Within PBEsol, In2GaSb3 [I-4m2] is found to have a shear modulus (Hill average) of 22.87 GPa, a Young's modulus (Hill average) of 58.71 GPa, an elastic constant C11 of 79.05 GPa, an elastic constant C12 of 21.27 GPa, an elastic constant C13 of 34.80 GPa and an elastic constant C33 of 66.61 GPa.

RbZn4P3 [R-3m] was studied in r²SCAN, where its volume equals 20.6 Å³/atom. As measured, RbZn4P3 (P4/mmm) has a volume of 20.74 Å³/atom (200 K, diffraction).

Within PET-OMat-S (machine-learned potential), Ru2CuPtO8 [Immm] (-1.5% biaxial strain in the (100) plane) (remark: without LO-TO splitting) is found to have a highest zone-center phonon frequency of 732 cm-1.

MgIn2Se2Te2 [C2] was studied in r²SCAN, where its volume equals 32.6 Å³/atom.